Calculated properties

Compound; Space group; Case; Method; Remark; Result; experiment
monoclinic MoP2(100) surface; C2/m, #12; 7.4 Å thick film; DFT (PBE); -; density of states N(E) averaged over approximately EF ± 0.2 eV 0.431 states/eV per atom; -
Zr3Si3N8; R3; neutral N vacancy (next to 1 Si), 28-atom cell; HSE06@PBE; -; "calculated largest Eg near the Fermi energy 1.831 eV; calculated HOMO-LUMO gap 1.006 eV; net spin magnetisation per cell 1 Bohr magnetons; maximum local spin moment 0.194 Bohr magnetons"; -
trigonal Si2CGe(11-20) surface; P3m1, #156; 7.1 Å thick film; DFT (PBE); -; electron affinity (EA) 4.4 eV; -
B20 NiSi(001) surface; P213, #198; 9.0 Å thick film; WC; -; electron work function 4.8 eV; NiSi (Pnma): work function 4.84 eV (approximate value)
hexagonal SrGaAl(11-20) surface; P-6m2, #187; 6.6 Å thick film; DFT-LDA; doubtful: it includes the strain energy of another functional's geometry; surface formation energy 1.2 J/m2; -
monoclinic Nb2WMo2(110) surface; C2/m, #12; 12.7 Å thick film; DFT (PBEsol); -; calculated electronic band gap 0.0 eV; -
bcc Fe; Im-3m, #229; -; DFT (PBEsol); -; atomic volume 11 Å3/atom; volume 11.78 Å³/atom (298 K, diffraction)
monoclinic IrRhPd2(010) surface; C2/m, #12; 4.1 Å thick film; DFT (PBEsol); -; "average nearest-neighbor distance ⟨dNN⟩ 2.581 angstrom; slab thickness d between the centres of the outermost atoms 2.719 angstrom; minimum interatomic distance 2.413 angstrom"; -
orthorhombic W2GeSi3; Cmmm, #65; -; r2SCAN+SOC; -; calculated electronic band gap 0.0 eV; -
Cd2TeSe; P-4m2; -; WC; doubtful: it includes the strain energy of another functional's geometry; mixing enthalpy with respect to F-43m CdTe and F-43m CdSe 13.61 meV atom⁻¹; -
Au4Ag; C2/m; (001) surface, 18.4 Å film; DFT (PBE); -; density of states N(E) averaged over approximately EF ± 0.2 eV 0.298 states/eV per atom; -
hexagonal ZrWC2(11-20) surface; P-6m2, #187; 9.1 Å thick film; DFT (PBEsol); -; "average nearest-neighbor distance ⟨dNN⟩ 2.125 angstrom; slab thickness d between the centres of the outermost atoms 7.915 angstrom; minimum interatomic distance 1.983 angstrom"; -
rhombohedral Y2ScAlO6; R3, #146; -; DFT (PBEsol); -; enthalpy of formation -3.5 eV atom⁻¹; -
Si4Ge3C; P-43m; N substituting for Ge, 1 in 12; MACE-MPA-0 (machine-learned potential); -; ΔE_sub -0.2 eV; -
face-centered cubic Au(111) surface; -; 11.8 Å thick film; DFT (PBE); -; density of states N(E) averaged over approximately EF ± 0.2 eV 0.312 states/eV per atom; -
BaSrTi2O6; R3m; V substituting for Ti (site 1 of 2), 1 in 8; DFT (PBEsol); doubtful; "net spin magnetisation per cell 0.333 Bohr magnetons; maximum local spin moment 0.214 Bohr magnetons"; -
rhombohedral MgCuO3; R-3, #148; -; rev-vdW-DF2+U; -; maximum local spin moment 0.493 Bohr magnetons; -
orthorhombic TiNbO4(100) surface; Cmmm, #65; 13.4 Å thick film; DFT (PBE); -; electron work function 4.8 eV; -
orthorhombic CuSn3O4; Pmm2, #25; neutral copper vacancy, 32-atom supercell; DFT (PBE); -; density of states N(E) averaged over approximately EF ± 0.4 eV 0.258 states/eV per atom; -
trigonal GeSe2; P-3m1, #164; -; LDA (VWN); -; calculated electronic band gap 0.0 eV; GeSe2 (P21/c): band gap 2.74 eV (at an unstated temperature)
wurtzite InP(10-10) surface; P63mc, #186; 10.8 Å thick film; DFT (PBEsol); -; surface formation energy 0.6 J/m2; InP (F-43m): surface energy 0.86 J/m² (single crystal, (110) face, indentation bend fracture)
monoclinic HfZrO4; Pc, #7; neutral oxygen vacancy (site 3 of 4), 24-atom supercell; PBE0@PBE; -; "calculated largest Eg near the Fermi energy 3.257 eV; calculated HOMO-LUMO gap 2.761 eV"; -
tetragonal GeSi5N8; I-4, #82; neutral germanium-on-silicon antisite (site 1 of 2), 28-atom supercell; DFT (PBE); -; "average nearest-neighbor outward relaxation at the defect site 0.095 angstrom; maximum host-atom displacement 0.095 angstrom"; -
orthorhombic V3B4(100) surface; Immm, #71; 7.4 Å thick film; r2SCAN meta-GGA; -; density of states N(E) averaged over approximately EF ± 0.2 eV 0.391 states/eV per atom; -
orthorhombic Nb2AsP; Imm2, #44; -; CHGNet 0.3.0 (machine-learned potential); -; atomic volume 17 Å3/atom; -
Bi6Sb2Se7S5; -; sheet; PBEsol+D3(BJ); doubtful: it includes the strain energy of another functional's geometry; alloy formation energy referenced to the corresponding Bi3SbSe6 and Bi3SbS6 sheets 8.806 meV atom⁻¹; -
AlSb; P3m1; neutral Al vacancy, under +0.8% of biaxial strain in the (0001) plane, 36-atom cell; DFT-LDA; -; "calculated largest Eg near the Fermi energy 0.658 eV; calculated HOMO-LUMO gap 0.000 eV"; undoped AlSb (F-43m): band gap 1.58 eV (indirect)
MgZnO2; P3m1; Ag substituting for Zn, 1 in 9; DFT (PBE); -; "unit cell dimension a 3.308 angstrom; lattice constant c 5.260 angstrom; mean dopant-site bond length (CN = 4) 2.239 angstrom; change in cell volume per atom 1.698 %"; -
orthorhombic SrCaGe(001) surface; Pnma, #62; 18.4 Å thick film; PBE+D3(BJ); -; electron affinity (EA) 2.4 eV; -
tetragonal YFeNiSi2; I-4m2, #119; -; PET-OMat-S (machine-learned potential); -; "modulus of rigidity (Hill average) 91.15 GPa; VRH Young's modulus 225.0 GPa; C11 240.9 GPa; C12 75.54 GPa; C13 99.37 GPa; C33 239.9 GPa"; -
trigonal Pb3SSeTe; P3m1, #156; bismuth substituting for tellurium, 1 out of 4; DFT (PBE); -; ΔE_sub 1.7 eV; -
trigonal Mg3SiGe2N3P3; P31m, #157; -; DFT (PBEsol); -; atomic volume 16 Å3/atom; -